According to hybrid DFT (HSE06), TaV2C2 (No. 166) has a formation energy of -0.66 eV/atom.
According to hybrid DFT (HSE06), KAuS2 (P4/mbm) has a calculated band gap of 2.15 eV.
At the r2SCAN+SOC level, Ta3IrGa5 (No. 189) shows a calculated band gap of 0.00 eV.
According to vdW-DF-C09, gallium(III) antimonide (+4.5% shear, axes [110] and [001]) (remark: without LO-TO splitting) has a highest zone-center phonon frequency of 226 cm-1. In the lab, GaSb (F-43m) shows a highest zone-centre phonon of 226 cm⁻¹ (by Raman scattering, on a bulk sample).